Formula; Symmetry; Case; Theory; Result; expt.
SnPbHf₂O₆; Amm2, no. 38; -; PBE; electron effective mass 0.35 m0; -
ordered Sn₀.₅Si₀.₅O₂; Cmmm, no. 65; +2.25% shear strain between [100] and [010]; rigid-ion Morse (force field); "total energy per atom referenced to zero strain 1.688 meV atom⁻¹; tangential stress 2.359 GPa"; -
Lu₂Si₂O₇; C2/m, no. 12; on the lattice of In2Si2O7; PBE; theoretical minimum direct band gap 4.969 eV; unstrained Lu2Si2O7 (C2/m): optical gap = 7.15 eV (10 K, exciton peak in synchrotron VUV luminescence excitation)
ZrZn₂In; P4/mmm, no. 123; -; MACE-MPA-0 (machine-learned potential); lowest q = 0 optical phonon frequency ν_opt (minus sign if imaginary) 101.1 cm⁻¹; -
HfSeS; P-3m1, no. 164; +3% biaxial strain in the (0001) plane, other dimensions held; r2SCAN+rVV10; electron effective mass 0.61 m0; -
ordered W₀.₅Mo₀.₅S₂; -; two-dimensional structure, +1.5% uniaxial strain along a shortest lattice vector; HSE06; theoretical band-gap energy 2.15 eV; -
Pb₂NbTiO₆; P4/mmm, no. 123; -; MACE-MPA-0 (machine-learned potential); lowest q = 0 optical phonon frequency ν_opt (minus sign if imaginary) -71.94 cm⁻¹; -
PbSrHf₂O₆; P4/mmm, no. 123; on the lattice of BaSrHf2O6; PBEsol; theoretical minimum direct band gap 3.508 eV; -
Mg₁₀Al₃Tl; Cm, no. 8; -; PET-MAD-S 1.6 (machine-learned potential); K0 46 GPa; -
LiRhIn2; Fm-3m; -; PBEsol; volume 16.6 A^3/atom; -
B1 ScN; -; -; LAK; theoretical minimum direct band gap 1.542 eV; smallest direct gap = 2.1 eV (rock-salt)
GaAlPSb; I2₁2₁2₁, no. 24; +1.8% shear strain between [100] and [001]; PBEsol; direction-averaged hole mass mh (harmonic mean) 0.143 m0; -